Compound, Space group, System, experiment, Method, Remark, Result
β-NaFeO2-type LiGaS2, -, "(010) facet, film thickness 7.9 Å", -, GGA-PBEsol, -, mean nearest-neighbour (NN) spacing 2.271 angstrom; vertical distance between the film's topmost and bottommost nuclei 6.547 angstrom; shortest interatomic distance 2.154 angstrom
CeSn3, -, "slab cut parallel to the (111) plane, thickness ≈ 8 Å", -, r²SCAN, -, average DOS within approximately ±0.2 eV of the Fermi level 1.710 states/eV per atom
PtCu6, C2/m, "(100) facet, film thickness 8.6 Å", -, GGA-PBEsol, -, electron work function 4.7 eV
alpha-Ta2C, -, "(11-20) facet, film thickness 4.6 Å", -, GGA-PBEsol, -, mean nearest-neighbour (NN) spacing 2.099 angstrom; vertical distance between the film's topmost and bottommost nuclei 3.006 angstrom; shortest interatomic distance 2.071 angstrom
Li3Ag, Fm-3m, -, a = 6.515 Å (X-ray powder diffraction), DFT-LDA, -, unit-cell edge length a 6.256 angstrom
InBP2, R3m, "(11-20) facet, film thickness 3.7 Å", -, rev-vdW-DF2, -, calculated minimum direct energy gap 1.250 eV
SnO2, -, "slab cut parallel to the (100) plane, thickness ≈ 11 Å", -, HSE, -, calculated bandgap 2.1 eV
TaNO, C2/m, "(100) facet, film thickness 18.6 Å", -, GGA-PBEsol, -, electron affinity χ 4.7 eV
MgAg3, -, "slab cut parallel to the (100) plane, approx. thickness 8 Å, Ca instead of the outermost Mg", -, GGA-PBEsol, -, mean nearest-neighbour (NN) spacing 2.837 angstrom; thickness excluding van der Waals radii 7.125 angstrom; first-neighbor distance from a substitutional site to the film's host atoms 3.064 angstrom
NiAg2Al3, P4/mmm, "(110) facet, film thickness 8.4 Å", -, DFT-LDA, doubtful: it includes the strain energy of another functional's geometry, γ_surf 1.5 J/m^2
Nb4TaVC2N4, Cm, -, -, r²SCAN, -, formation energy per atom -1.0 eV/atom
K5Cl3Br2, R-3m, -, -, PET-MAD-S 1.6+D3(BJ) (machine-learned potential), -, formation energy per atom -2.3 eV/atom